First-principles data

According to MACE-MPA-0+D3(BJ) (machine-learned potential), HfZr2SnO8 (C222) has a lowest zone-center optical phonon frequency (negative if imaginary) of 98.90 1/cm.
At the SevenNet-l3i5 (machine-learned potential) level, BaZn4Si3 (P4/mmm) shows a lowest zone-center optical phonon frequency (negative if imaginary) of 54.07 1/cm.
According to Stillinger-Weber (force field), trigonal ordered HgS0.5Te0.5 (P3m1) has a lowest zone-center optical phonon frequency (negative if imaginary) of 45.11 1/cm.
At the DFT (PBE) level, tetragonal Al3As2Sb (I-4m2) (on the lattice of Ga3As2Sb) shows a lowest zone-center optical phonon frequency (negative if imaginary) of 72.38 1/cm.
At the PET-OMat-S (machine-learned potential) level, rhombohedral AgCu4NiSn2 (R3m) shows a lowest zone-center optical phonon frequency (negative if imaginary) of 24.92 1/cm.
At the MACE-MPA-0 (machine-learned potential) level, NaAlHf2O6 (P4/mmm) shows a lowest zone-center optical phonon frequency (negative if imaginary) of -325.9 1/cm.
At the PET-MAD-S 1.6 (machine-learned potential) level, a sheet of Si3H (+1% biaxial strain in its plane) shows a lowest zone-center optical phonon frequency (negative if imaginary) of 70.57 1/cm.
According to DFT (r2SCAN), 8H-ZnS (P63mc) (+1.5% uniaxial strain along [0001]) has a lowest zone-center optical phonon frequency (negative if imaginary) of 33.77 1/cm, an average high-frequency dielectric constant of 5.428 and an orientationally averaged refractive index in the long-wavelength limit of 2.330. In experiments on unstrained ZnS (F-43m), the electronic permittivity is 5.13. In experiments on unstrained ZnS (cubic), the refractive index is 2.368 (wavelength not clearly stated).
According to SevenNet-l3i5+D3(BJ) (machine-learned potential), orthorhombic ordered Mg0.8Cd0.2O (Immm) (at 2 GPa) has a lowest zone-center optical phonon frequency (negative if imaginary) of 101.6 1/cm.
According to DFT-LDA, a two-dimensional crystal of BSb has a lowest zone-center optical phonon frequency (negative if imaginary) of 125.9 1/cm.
According to DFT (PBE), 4H-SiC (-1.6% biaxial strain in the (0001) plane) has a lowest zone-center optical phonon frequency (negative if imaginary) of 190.4 1/cm and an average high-frequency dielectric constant of 7.068. Experiment gives unstrained SiC (4H, P63mc) an electronic permittivity of 6.78 (along c).
At the DFT (PBE) level, orthorhombic TiSi3O8 (Immm) shows a lowest zone-center optical phonon frequency (negative if imaginary) of 105.4 1/cm and an average high-frequency dielectric constant of 4.585.
According to PET-OMAD-S (machine-learned potential), tetragonal AlNbO4 (P-4m2) (at 20 GPa) has a lowest zone-center optical phonon frequency (negative if imaginary) of -138.4 1/cm.
At the DFT (PBE) level, wurtzite BP shows a lowest zone-center optical phonon frequency (negative if imaginary) of 215.7 1/cm and an average high-frequency dielectric constant of 9.064. When BP (zincblende, F-43m) is measured, the electronic permittivity is 8.6.
At the PET-OMat-S (machine-learned potential) level, tetragonal BaTi2HfO6 (P4/mmm) shows a lowest zone-center optical phonon frequency (negative if imaginary) of -136.9 1/cm.
According to GFN1-xTB (tight binding), CuPt-type In0.5Ga0.5P (at 3 GPa) has a lowest zone-center optical phonon frequency (negative if imaginary) of 47.63 1/cm.